SCAN run on Mg2PCl (space group P3m1) (remark: doubtful) finished: hole mass (harmonic mean over directions) = 0.441 m_e
RPBE run on zinc-blende hafnium(III) nitride (remark: doubtful: it includes the strain energy of another functional's geometry) finished: energy relative to the P63/mmc structure = 193.7 meV/atom
DFT (PBEsol) run on Ca2BiNbO6 (space group Amm2) (remark: doubtful: it includes the strain energy of another functional's geometry) finished: energy of formation = -2.47 eV per atom
DFT (PBE) run on Ti3SiO8 (space group C2/m), +1.6% biaxial strain in the (001) plane finished: volume = 10.1 Å³ per atom
DFT (PBE) run on W2S3Se, sheet, +4% in-plane biaxial strain finished: mean distance to the nearest neighbour = 2.466 Å, height between the outermost atoms = 3.217 Å, shortest distance from S to its first shell of neighbours = 2.438 Å, longest distance from S to its first shell of neighbours = 2.457 Å
LAK run on CoNiCuAl (space group P4mm) (remark: doubtful) finished: mean Fermi velocity = 3.226 10⁵ m/s
rev-vdW-DF2 run on Sc2Ga2AlN5 (space group R3m) (remark: doubtful: it includes the strain energy of another functional's geometry) finished: energy of formation = -1.18 eV per atom
DFT-LDA run on HfTi2VO8 (space group Cmmm), +0.8% (010) biaxial strain (remark: doubtful: the average over energy may be far from the value at the Fermi level itself, and can even change the other way) finished: density of states within about 0.4 eV of the Fermi level = 0.294 states/eV per atom, spin polarisation near the Fermi level = 75.77 %
DFT (PBEsol) run on B2 caesium bromide finished: shear modulus (Hill average) = 9.51 GPa, Young's modulus (Hill average) = 23.78 GPa, elastic constant C11 = 31.24 GPa, elastic constant C12 = 8.19 GPa, elastic constant C44 = 8.36 GPa [expt.: shear modulus 8.9 GPa (polycrystal, 293 K, Hill average computed from single-crystal elastic constants), Young's modulus 22.7 GPa (polycrystal, 260 K, Hill average computed from single-crystal elastic constants), C11 30 GPa (300 K), C12 8.27 GPa (CsCl type, single crystal, 286 K, adiabatic), C44 7.49 GPa (cubic, single crystal, 298 K)]
vdW-DF run on BaNiF4 (barium nickel tetrafluoride) (space group Cmc21), uniaxial strain ∥ [100]: +1.5%, transverse dimensions constant finished: largest spin moment on one atom = 1.707 μB [expt.: unstrained BaNiF4 (Cmc21): ordered moment 1.96 μB (for Ni, 4.2 K, powder neutron diffraction)]
rigid-ion Morse (force field) run on SnGeSi2O8 (space group Pmmm), +1% (001) biaxial strain finished: volume = 9.6 Å³ per atom
DFT (PBE) run on Ga4P2AsSb (space group Pmm2), +2% biaxial strain in the (100) plane finished: lattice constant a = 4.022 Å, lattice constant b = 8.286 Å, lattice constant c = 5.850 Å, density = 4.579 g/cm³, mean distance to the nearest neighbour = 2.477 Å, shortest distance from P to its first shell of neighbours = 2.439 Å
DFT (PBE) run on SrRuO3 (monostrontium ruthenate) (space group Pm-3m), same cell size and shape as SrNbO3 finished: mean distance to the nearest neighbour = 2.198 Å, mean distance from the Ru site to its 6 nearest neighbours = 2.030 Å
GFN1-xTB (tight binding) run on alpha-Ga2O3 (space group R-3c), +1% biaxial strain in the (0001) plane finished: lowest optical phonon at the zone centre (negative if imaginary) = 74.51 cm⁻¹
rVV10 run on Zr2SnMoS8 (space group P2/m) finished: density of states within about 0.4 eV of the Fermi level = 0.287 states/eV per atom
r2SCAN meta-GGA run on Si2GeSn (space group P-4m2) finished: lattice constant a = 4.081 Å, lattice constant c = 5.800 Å, density = 4.254 g/cm³, mean distance to the nearest neighbour = 2.474 Å, shortest distance from Sn to its first shell of neighbours = 2.567 Å, longest distance from Sn to its first shell of neighbours = 2.567 Å
HSE06 hybrid DFT run on ScIn2GaO6 (space group R3) finished: computed smallest direct gap = 3.884 eV
SevenNet-0 (machine-learned potential) run on SnSiO4 (space group F-43m) finished: bulk modulus = 102 GPa
DFT (PBEsol) run on Ni4AgCuSn2 (space group R-3m), ε_[0001] = +0.75%, uniaxial finished: mean transverse strain = -0.202 %
DFT (PBEsol) run on HfWTi2Si4 (space group Pm) finished: density of states within about 0.2 eV of the Fermi level = 0.528 states/eV per atom
DFT (PBE) run on Ba3CdV2O9 (space group P-3m1), on the lattice of Ba3CdTa2O9 (remark: doubtful) finished: hole mass (harmonic mean over directions) = 1.460 m_e
r2SCAN meta-GGA run on B2 cobalt monosilicide (remark: doubtful: it includes the strain energy of another functional's geometry) finished: energy relative to the P213 structure = 151.4 meV/atom
DFT (PBE) run on Sc2AgAl (space group F-43m) finished: resistivity times mean free path, ρλ (mean over directions) = 21.94 10⁻¹⁶ Ω m²
DFT-LDA run on InGaSe2 (space group R3m), ε_[1-100] = +1.5%, uniaxial (remark: without LO-TO splitting) finished: top optical phonon = 268 cm⁻¹
DFT (PBEsol) run on YLuTa2O8 (space group P2) finished: computed smallest direct gap = 4.368 eV
r2SCAN meta-GGA run on Sn2Ge3Si7 (space group Cm), ε_[001] = -1.5%, uniaxial finished: computed band gap = 0.00 eV
PET-OMAD-S (machine-learned potential) run on Cd2Bi2S4IBr (space group Cm), +1.2% (001) biaxial strain finished: energy relative to the unstrained cell = 1.411 meV/atom, mean in-plane stress, positive in tension = 0.745 GPa
MACE-MPA-0 (machine-learned potential) run on Fe3Co2Ni7 (space group Amm2), ε_[001] = +1%, uniaxial finished: energy relative to the unstrained cell = 0.865 meV/atom, uniaxial stress, positive in tension = 2.444 GPa
PET-OMAD-S+D3(BJ) (machine-learned potential) run on HfSn3S8 (space group P2/m), +1% (001) biaxial strain finished: volume = 21.2 Å³ per atom
PET-OMat-S (machine-learned potential) run on Au3PdSn4 (space group P2/m), +2% uniaxial strain along [100] finished: volume = 23.2 Å³ per atom
optB88-vdW run on TaVAsP (space group Imm2) finished: computed band gap = 0.00 eV
PBE+U run on Ba3CrTaO7 (space group I4mm) finished: lattice constant a = 4.068 Å, lattice constant c = 21.89 Å